| formula | space group | system | method | result | measured |
|---|---|---|---|---|---|
| Zn₂MoO₄(SeO₃) | No. 4 | - | vdW-DF-cx | lattice constant a 5.151 Å; lattice parameter b 8.298 Å; lattice parameter c 7.203 Å; β angle 98.78 deg | - |
| Ca(OH)₂ | No. 164 | - | PET-OMat (a learned potential that was trained on PBE), at its own relaxed structure and not DFT's | enthalpy of formation -1.89 eV per atom | formation enthalpy = -986.1 kJ/mol (298.15 K, assessed experimental reference value) |
| Cu₂MnIn | No. 225 | - | revPBE | spin moment at the Mn site 3.75 μB | - |
| rock-salt BaSe | No. 225 | - | rev-vdW-DF2 | C33 92.4 GPa; C44 15.1 GPa; C66 15.1 GPa | - |
| rock-salt LaTe | - | - | GGA-PBEsol | bulk modulus B 62 GPa | bulk modulus = 60.6 GPa |
| La2O2Te | I4/mmm | - | r2SCAN0 | theoretical smallest direct gap 4.01 eV | - |
| PbVO₂(SeO₃)F | No. 61 | r2SCAN-optimized structure | PBEsol with its own U and V | theoretical bandgap 3.69 eV | PbVO2(SeO3)F (orthorhombic): band gap = 2.69 eV |
| LaAuSb₂ | No. 129 | - | AM05 | enthalpy of formation -0.80 eV per atom | - |